Calculated properties

| Crystal | Symmetry | Case | Functional | Remark | Result | observed |
|---|---|---|---|---|---|---|
| HfPdSi(010) surface | Pnma | 7.7 Å film | r²SCAN+rVV10 | doubtful: it includes the strain energy of another functional's geometry | surface formation energy 2.71 J m⁻² | - |
| epsilon-FeSi(001) surface | - | 11.0 Å film | DFT-PBEsol | doubtful | computed Eg 0.00 eV | bulk FeSi (B20 cubic chiral, P213): band gap = 0.06 eV (single crystal, electrical resistivity) |
| Al2In2BP5(010) surface | Cm | 7.7 Å film | DFT (LDA) | - | IP 5.60 eV | - |
| L11 PtCu | R-3m | (10-10) surface, 5.5 Å film | PET-MAD-S 1.6 (machine-learned potential) | - | surface formation energy 2.10 J m⁻² | - |